First-principles data

According to rev-vdW-DF2, Sb substituting for Bi in NiAs-type NiBi (space group P63/mmc) (6.25% Sb) has a density of states within about 0.4 eV of the Fermi level of 0.620 states/eV per atom.
According to DFT-PBEsol, the Pt₅NiGe₃Si(010) surface (space group #38) (5.2 Å slab) has a surface energy of 1.4 J/m2.
At the r²SCAN+rVV10 level, a neutral H interstitial in marcasite FeS2 (space group Pnnm) (24-atom cell, S-rich) (remark: doubtful: it includes the strain energy of another functional's geometry) shows a defect formation energy of 2.1 eV.
At the DFT-HSE06 level, cuprite (red copper oxide) shows a computed smallest direct gap of 2.128 eV. In the lab, it shows a band gap of 2.17 eV (cuprite).